{"formula": "GdMn5P3", "sg": "No. 63", "xc": "PBE+U", "energy of formation [eV/atom]": -0.66}
{"formula": "hcp Co", "case": "uniaxial strain ε = -1.6% along [1-100]", "xc": "PBEsol+SOC", "density of states within about 0.2 eV of the Fermi level [states/eV per atom]": 0.861, "largest spin moment on one atom [μB]": 1.550, "largest orbital moment on one atom, in size [μB]": 0.066, "experimental value": "unstrained Co (P63/mmc): ordered moment = 1.71 μB (powder, for Co)"}
{"formula": "CaFeSb2", "sg": "No. 129", "xc": "LDA", "density of states within about 0.2 eV of the Fermi level [states/eV per atom]": 0.739, "largest spin moment on one atom [μB]": 1.333, "magnetocrystalline anisotropy per volume (positive for an easy axis) [MJ/m³]": -0.510, "orbital moment of the most magnetic element [μB]": 0.102}
{"formula": "AgCu2TiSe4", "sg": "No. 121", "xc": "SevenNet-l3i5 (machine-learned potential)", "lowest optical phonon at the zone centre (negative if imaginary) [cm⁻¹]": 29.94}